r2SCAN meta-GGA predicts that K3Ca12Bi4Se3Br9 (R32) has a bulk modulus of 26 GPa.
r2SCAN meta-GGA predicts that tetragonal Y₂GeWO₈ (No. 119) has a bulk modulus of 140 GPa.
r2SCAN meta-GGA gives Sc4TiN4 (I4/m) a bulk modulus of 177 GPa.
r2SCAN meta-GGA predicts that monoclinic NbHf₂Y₂N₆ (No. 12) has a bulk modulus of 197 GPa.
r2SCAN meta-GGA predicts that cubic NbHgO₃ (No. 221) has a bulk modulus of 206 GPa.
r2SCAN meta-GGA predicts that orthorhombic Pd₃K₂Se₄ (No. 69) has a bulk modulus of 23 GPa.
r2SCAN+rVV10 predicts that monoclinic Mg₃MnB₈F₃₂ (No. 12) has a bulk modulus of 26 GPa.
DFT (PBEsol) predicts that monoclinic Ni₄Ge₃As (No. 6) has a bulk modulus of 148 GPa.
r2SCAN+U gives cubic CrCaBa₂O₆ (No. 225) a bulk modulus of 125 GPa.
r2SCAN+rVV10 predicts that Ca3In2S4 (P-3m1) has a bulk modulus of 50 GPa.
DFT (PBEsol) gives Dy2O3 (R-3m) a bulk modulus of 151 GPa. In the lab, Dy2O3 (Ia-3) shows a bulk modulus of 150 GPa (293 K).
r2SCAN meta-GGA predicts that Mn4GeSi3 (R3) has a bulk modulus of 168 GPa.
r2SCAN meta-GGA gives Li3La3Ni2Ge (P-62m) a bulk modulus of 47 GPa.
r2SCAN+rVV10 predicts that BiB3O6 (Pca21) has a bulk modulus of 155 GPa. As measured, BiB3O6 (C2) has a bulk modulus of 38 GPa (high-pressure powder XRD).
r2SCAN meta-GGA gives rhombohedral VTaC₂ (No. 166) a bulk modulus of 291 GPa.
r2SCAN meta-GGA gives cubic In₂Pd (No. 229) a bulk modulus of 89 GPa.
r2SCAN meta-GGA predicts that tetragonal Ru₂GdSi₂ (No. 139) has a bulk modulus of 155 GPa.
r2SCAN meta-GGA gives orthorhombic WBe₃N₄ (No. 31) a bulk modulus of 192 GPa.
r2SCAN meta-GGA predicts that TiSn3O8 (Cmmm) has a bulk modulus of 214 GPa.
r2SCAN meta-GGA predicts that orthorhombic La₂OTe₂ (No. 59) has a bulk modulus of 59 GPa.
r2SCAN+U gives Ba4Cu3O7 (I-43m) a bulk modulus of 102 GPa.
r2SCAN meta-GGA gives tetragonal NaKSbOF₅ (No. 90) a bulk modulus of 26 GPa.
r2SCAN+rVV10 predicts that orthorhombic ordered Ga₁.₅Al₀.₅O₃ (No. 33) has a bulk modulus of 212 GPa.
r2SCAN meta-GGA gives hexagonal W₃HfN₆ (No. 193) a bulk modulus of 241 GPa.